## BaFe2TiO6 (space group R-3c)
r2SCAN results
largest spin moment on one atom: 4.050 μB

## Ba2TiMnO6 (space group Fm-3m)
PBE results
remark: not the ground state
largest spin moment on one atom: 2.472 μB

## Na2CeYSe4 (space group C2/m)
r2SCAN results
largest spin moment on one atom: 0.991 μB

## LiAsCr4O8 (space group Imm2)
PBE results
largest spin moment on one atom: 2.669 μB

## CsNiMo2O8 (space group P-3)
PBE+U results
largest spin moment on one atom: 1.650 μB

## ScBiMn2O6 (space group R3), +3.6% uniaxial strain along [0001]
LDA results
largest spin moment on one atom: 4.289 μB

## WTi₃O₈ (space group C222), (010) in-plane biaxial strain of -3%
PW91 results
largest spin moment on one atom: 0.508 μB

## rutile iron(II) fluoride
revPBE results
largest spin moment on one atom: 3.482 μB
experiment: ordered moment 4 μB (for Fe, 23 K)

## MnB₂O₄F (space group P3₂)
r2SCAN results
largest spin moment on one atom: 3.790 μB

## NiCdTi₂O₆ (space group R3)
PBEsol results
largest spin moment on one atom: 1.514 μB

## grattarolaite (Fe3PO7) (space group R3m)
PBE+U results
largest spin moment on one atom: 4.260 μB
experiment: ordered moment 4.14 μB (for Fe, at 4.5 K, by neutron diffraction, on a powder)

## HfMoTi₂O₈ (space group C222)
LDA results
largest spin moment on one atom: 0.903 μB